beta-TaNO, [001] axis strained uniaxially by -2.4%; PBE0@PBE; calculated lowest direct band-gap energy E_dir 4.005 eV; vs observed: unstrained TaNO (P21/c): smallest direct gap = 2.67 eV (powder, optical)
SrAl2HfO6 in R32, No. 155; AM05; calculated lowest direct band-gap energy E_dir 3.681 eV
YGaAl2N4 in Pm, on the lattice of InGaAl2N4; r2SCAN meta-GGA; calculated lowest direct band-gap energy E_dir 3.524 eV
Li2TaNbO6 in R-3, No. 148, ε = +2.4% along [0001], all other strain components zero; DFT (PBE); calculated lowest direct band-gap energy E_dir 3.091 eV
wurtzite AlSb in P63mc, +2.4% biaxial strain in the (0001) plane, other dimensions held; HSE06@PBE; calculated lowest direct band-gap energy E_dir 1.182 eV; vs observed: unstrained AlSb (phase not stated): smallest direct gap = 2.3 eV (298 K, at zone centre)
polar orthorhombic ZrO2; PBE0; calculated lowest direct band-gap energy E_dir 6.420 eV; vs observed: ZrO2 (monoclinic, P21/c): smallest direct gap = 5.3 eV (electron energy loss spectroscopy)
MgSc2HfO6 in P-3m1, No. 164; DFT (PBEsol); calculated lowest direct band-gap energy E_dir 3.443 eV
AlGe2TaO6 in Fm-3m, No. 225, pressure: 8 GPa; HSE06@PBE; calculated lowest direct band-gap energy E_dir 3.142 eV
Sr3Zr2TiO9 in Cmmm, No. 65; PBE0; calculated lowest direct band-gap energy E_dir 5.222 eV
GaPSe4 in I-4, No. 82, biaxially strained by -3.6% in the (001) plane; GW (G0W0 from PBE); calculated lowest direct band-gap energy E_dir 2.909 eV
Ga2TeSe in R3m, No. 160, pressure: 2 GPa; PBE+D3(BJ) (remark: doubtful: the gap is so narrow that the bands may be crossed or inverted); calculated lowest direct band-gap energy E_dir 0.162 eV; vs observed: GaTe0.5Se0.5 (alloy, monoclinic, C2/m): band gap = 1.8 eV (nanostructure, photoluminescence)
Ge3Si5 in Cm, No. 8; GW (G0W0 from PBE); calculated lowest direct band-gap energy E_dir 1.289 eV